First-principles data

1. monoclinic CuMn₂S₃ (Cc): r²SCAN (remark: the magnetic order is undecided) maximum magnetic moment on an individual atom 3.96 μ_B, magnetization 0.00 T, absolute spin polarisation at the Fermi level 0.0 %, energy by which FM order is favored over the best competing order -3.4 meV per magnetic atom
2. cubic CsRbKSb (F4̄3m): r2SCAN+rVV10 crystal density 3.85 g cm⁻³, decomposition energy (negative if stable) 2 meV atom⁻¹, cohesive energy 1.91 eV atom⁻¹
3. tetragonal Na₂HgBi (P4/mmm): r²SCAN mean atomic volume 26.1 Å^3/atom
4. BeSiAsP (Cc): r²SCAN net magnetic moment μ 0.00 μB/atom
5. hexagonal Pt₃Tl₂Sb (P6̄m2): r2SCAN+rVV10 E_f -0.12 eV atom⁻¹
6. orthorhombic bismuth manganite (Pnma): r2SCAN+U maximum magnetic moment on an individual atom 3.41 μ_B, magnetization 0.77 T, energy by which FM order is favored over the best competing order 22 meV per magnetic atom; vs experiment: BiMnO3 (monoclinic distorted perovskite, C2/c): saturation moment per atom 0.784 μB (magnetization); BiMnO3 (monoclinic perovskite, C2): ordered moment 3.2 μB (for Mn, 20 K, neutron powder diffraction)
7. cubic TiFe₄P₁₂ (Im3̄): r²SCAN crystal density 4.66 g cm⁻³, decomposition energy (negative if stable) 140 meV atom⁻¹, cohesive energy 4.12 eV atom⁻¹, DOS at the Fermi level 0.25 per eV per atom
8. monoclinic LiLuO₂ (P2₁/c): HSE mean atomic volume 10.5 Å^3/atom
9. tetragonal Ag₂InGaS₄ (I4̄): r2SCAN+rVV10 net magnetic moment μ 0.00 μB/atom
10. ZrReTe (P4/nmm): r2SCAN+rVV10 mean atomic volume 21.8 Å^3/atom
11. tetragonal MnFeSe₂ (I4̄2d): r²SCAN mean atomic volume 23.6 Å^3/atom
12. orthorhombic LuCo₂PH (Cmcm): r²SCAN mean atomic volume 11.2 Å^3/atom
13. monoclinic SrCa(CO₃)₂ (P2₁): r²SCAN crystal density 3.12 g cm⁻³, decomposition energy (negative if stable) 34 meV atom⁻¹, cohesive energy 6.03 eV atom⁻¹
14. monoclinic Ba₂Ni₂O₅ (C2): r²SCAN net magnetic moment μ 0.00 μB/atom
15. orthorhombic NaAu₂Ga₂ (Pmmn), spin-restricted: r²SCAN mean atomic volume 20.0 Å^3/atom
16. cubic silver selenide (I4₁32): GGA-PBE net magnetic moment μ 0.00 μB/atom
17. monoclinic Ag₂OsTaO₆ (P2₁/c): r²SCAN maximum magnetic moment on an individual atom 1.16 μ_B, magnetization 0.00 T, absolute spin polarisation at the Fermi level 0.0 %, energy by which FM order is favored over the best competing order -168.8 meV per magnetic atom
18. CuP2O6 (C2/c): GGA-PBEsol E_f -1.81 eV atom⁻¹
19. tetragonal Li₂MnO₂ (I4/mmm): r²SCAN net magnetic moment μ 0.00 μB/atom
20. orthorhombic YWC₂ (Pnma): r²SCAN E_f -0.38 eV atom⁻¹
21. ReOs9 (R3m): r²SCAN net magnetic moment μ 0.00 μB/atom
22. PbMn3O4 (I-42m): r2SCAN+U E_f -1.71 eV atom⁻¹
23. Sr2BiScO6 (P21/c): GGA-PBE mean atomic volume 14.2 Å^3/atom
24. hexagonal lanthanum metaborate (P6₃), spin-restricted: GGA-PBE mean atomic volume 9.3 Å^3/atom; vs experiment: LaB3O6 (C2/c): volume 10.53 Å³/atom (diffraction)